Within PBE, La2Sn (space group P63/mmc) (with the lattice vectors of La2Pb) is found to have a calculated VBM–CBM gap of 0.00 eV.
BiFeO3 (space group R3c) (treated as non-magnetic) was studied in LDA+U, where its calculated VBM–CBM gap equals 0.00 eV.
Within PET-OMat-S (machine-learned potential), ZrTiV2Co4Si4 (space group Pm) (+2% biaxial strain in the (001) plane) is found to have an elastic strain energy of 8.918 meV per atom and a mean in-plane stress (negative in compression) of 5.386 GPa.
Sc2TaVO8 (space group I-4) ((001)-plane biaxial strain: -3%, cell clamped out of plane) was studied in r2SCAN, where its harmonic mean of the directional hole effective masses equals 2.054 mₑ and its mean in-plane stress (negative in compression) equals -16.99 GPa.
TiGeC2 (space group P63mc) (+0.8% isotropic strain within the (0001) plane) was studied in LDA, where its softest optical mode frequency at q = 0 (negative if unstable) equals 81.87 cm-1.
Within PBE, HfV2MoN4 (space group P2/m) is found to have a lattice parameter a of 4.963 angstrom, a b-axis lattice constant of 2.887 angstrom, a c lattice constant of 5.557 angstrom, a ρ of 9.018 g/cm3, a ⟨d_NN⟩ of 2.141 angstrom and a cell angle beta (conventional cell) of 90.13 degrees.
Within rVV10, monoclinic GeP is found to have a bulk elastic modulus of 38 GPa.
Within LDA, SnSe2 (space group P63mc) (on the lattice of SnS2) is found to have a single-crystal elastic constant C44 of 27.65 GPa.
Within PET-OMat-S (machine-learned potential), CdZnO2 (space group R3m) (+2% isotropic strain within the (0001) plane) (remark: without LO-TO splitting) is found to have a highest optical phonon frequency at Γ of 500 cm-1.
SnSi2Ge3 (space group P3m1) ((0001)-plane biaxial strain: +3%, cell clamped out of plane) was studied in PET-OMAD-S (machine-learned potential), where its elastic strain energy equals 18.88 meV per atom and its mean in-plane stress (negative in compression) equals 4.033 GPa.
Within PET-OMat-S+D3(BJ) (machine-learned potential), WMoS2Se2 (space group P3m1) (+2% isotropic strain within the (0001) plane) (remark: without LO-TO splitting) is found to have a highest optical phonon frequency at Γ of 433 cm-1.
Within LDA, Fe2CoNi (space group Cm) (at 10 GPa) is found to have a net spin moment of 1.77 μB/atom.
YGaO3 (space group R32) (on the lattice of YAlO3) was studied in r2SCAN (remark: without LO-TO splitting), where its highest optical phonon frequency at Γ equals 699 cm-1.
AlInN2 (space group P3m1) was studied in PBEsol, where its average electron effective mass equals 0.12 mₑ.
Within PBEsol, Ta2Nb3VN6 (space group P3m1) is found to have a lattice parameter a of 2.904 angstrom, a c lattice constant of 16.94 angstrom, a ρ of 10.41 g/cm3, a ⟨d_NN⟩ of 2.183 angstrom, a shortest bond length from N to its first coordination sphere of 2.112 angstrom and a maximum first-shell bond length around nitrogen of 2.213 angstrom.
Within PET-OMat-S+D3(BJ) (machine-learned potential), Sc2In2BN5 (space group Cm) is found to have a volume per atom of 12.2 Å^3/atom.
Within MACE-MPA-0 (machine-learned potential), B2 RhIn is found to have a volume per atom of 17.0 Å^3/atom. Measurements on RhIn (Pm-3m) find a volume of 16.32 Å³/atom (diffraction).
Within PBE0, a sheet of PbF4 is found to have a calculated smallest direct gap of 5.615 eV.
Within r2SCAN, Th3Si2 (space group P4/mbm) (-2% biaxial strain in the (100) plane) is found to have a softest optical mode frequency at q = 0 (negative if unstable) of 66.31 cm-1.
MgScAlO4 (space group R3m) (+1% biaxial strain in the (0001) plane) was studied in MACE-MPA-0 (machine-learned potential), where its elastic strain energy equals 2.051 meV per atom and its mean in-plane stress (negative in compression) equals 2.909 GPa.
Y3AlO6 (space group Cm) was studied in PBE, where its average electron effective mass equals 0.50 mₑ.
Within PET-OMat-S (machine-learned potential), Y6CoBr10 (space group P-1) ([100] axis strained uniaxially by -3%) is found to have an elastic strain energy of 3.808 meV per atom and a uniaxial stress (tension positive) of -1.210 GPa.
Hf2ZrNbO8 (space group Pmm2) was studied in PBE, where its ρ equals 8.276 g/cm3, its ⟨d_NN⟩ equals 2.067 angstrom, its lattice parameter a equals 3.595 angstrom, its b-axis lattice constant equals 3.595 angstrom, its c lattice constant equals 10.39 angstrom and its average nearest-neighbor distance at the 4-coordinate Nb site equals 2.047 angstrom.
In5PAs4 (space group R3m) was studied in r2SCAN (remark: doubtful: the gap is so narrow that the bands may be inverted), where its harmonic mean of the directional hole effective masses equals 0.054 mₑ.
In3GaSe3S (space group P3m1) (+2% isotropic strain within the (0001) plane) was studied in MACE-MPA-0+D3(BJ) (machine-learned potential), where its volume per atom equals 29.0 Å^3/atom.
Within PBEsol, GeSi3 (space group Cm) (-2% isotropic strain within the (001) plane) is found to have an elastic strain energy of 11.24 meV per atom and a mean in-plane stress (negative in compression) of -4.413 GPa.
Within GW (G0W0 from PBE), rock-salt BaSe (P = 1 GPa) is found to have a calculated smallest direct gap of 3.150 eV. In experiments on BaSe (NaCl type, Fm-3m) at ambient pressure, the smallest direct gap is 3.66 eV (single crystal, 2 K, direct gap at X point).
Be2Zn3Se2Te3 (space group R3m) was studied in PBE, where its softest optical mode frequency at q = 0 (negative if unstable) equals 34.35 cm-1.
Within SevenNet-l3i5 (machine-learned potential), Zr4Nb2CN5 (space group Pm) (+1% biaxial strain in the (100) plane) is found to have a volume per atom of 12.1 Å^3/atom.
TiGeSi (space group Fdd2) (+1.6% isotropic strain within the (001) plane) was studied in r2SCAN, where its electronic DOS in a window of about ±0.2 eV centered on the Fermi energy equals 0.349 states/eV per atom.
Within PBEsol, Ca2YCP (space group P4/mmm) is found to have an electronic DOS in a window of about ±0.2 eV centered on the Fermi energy of 0.166 states/eV per atom.
Within PBEsol, BaAl2HfO6 (space group Imm2) is found to have a calculated VBM–CBM gap of 3.77 eV.